{"formula": "MoPt", "sg": "Pmma", "xc": "BEEF-vdW", "cell length a [Å]": 4.517, "unit cell dimension b [Å]": 2.761, "lattice parameter c [Å]": 4.985, "experiment": "a = 4.475, b = 2.729, c = 4.914 Å (on the paper's own axes)"}
{"formula": "Mo2C", "sg": "Pbcn", "xc": "r2SCAN+D3", "cell length a [Å]": 4.706, "unit cell dimension b [Å]": 6.031, "lattice parameter c [Å]": 5.192, "experiment": "a = 4.731 Å (powder XRD, on the paper's own axes)"}
{"formula": "cubic SrF2", "sg": "Fm-3m", "xc": "DFT (PBE)", "cell length a [Å]": 5.856, "experiment": "a = 5.8 Å (300 K)"}
{"formula": "Ni", "sg": "Fm-3m", "xc": "optB88-vdW", "cell length a [Å]": 3.512, "experiment": "a = 3.52 Å (cubic, 300 K)"}
{"formula": "cubic zirconium tungstate", "sg": "P2_13", "xc": "RPBE", "cell length a [Å]": 9.363, "experiment": "a = 9.155 Å (diffraction)"}
{"formula": "ThO2", "sg": "Fm-3m", "xc": "B3LYP", "cell length a [Å]": 5.642, "experiment": "a = 5.584 Å (C1 (fluorite))"}
{"formula": "filled skutterudite CeFe4P12", "sg": "Im-3", "xc": "BLYP", "cell length a [Å]": 7.958, "experiment": "a = 7.792 Å (filled skutterudite, X-ray diffraction)"}
{"formula": "BaNd2ZnO5", "sg": "I4/mcm", "xc": "DFT (PBE)", "cell length a [Å]": 6.816, "lattice parameter c [Å]": 11.672, "experiment": "a = 6.775, c = 11.548 Å (diffraction)"}
{"formula": "tetragonal bismuthyl iodide", "sg": "P4/nmm", "xc": "r2SCAN+D3", "cell length a [Å]": 3.990, "lattice parameter c [Å]": 9.282, "experiment": "a = 3.996 Å (powder)"}
{"formula": "LaCuOSe", "sg": "P4/nmm", "xc": "HSE06+D3", "cell length a [Å]": 4.005, "lattice parameter c [Å]": 8.581, "experiment": "a = 4.067, c = 8.797 Å (diffraction)"}
{"formula": "delafossite CoPdO2", "sg": "R-3m", "xc": "PBE+U", "cell length a [Å]": 2.866, "lattice parameter c [Å]": 17.835, "experiment": "a = 2.83, c = 17.743 Å (delafossite)"}
{"formula": "Li2BeF4", "sg": "R-3", "xc": "optB88-vdW", "cell length a [Å]": 13.350, "lattice parameter c [Å]": 8.941, "experiment": "a = 13.29, c = 8.91 Å (diffraction)"}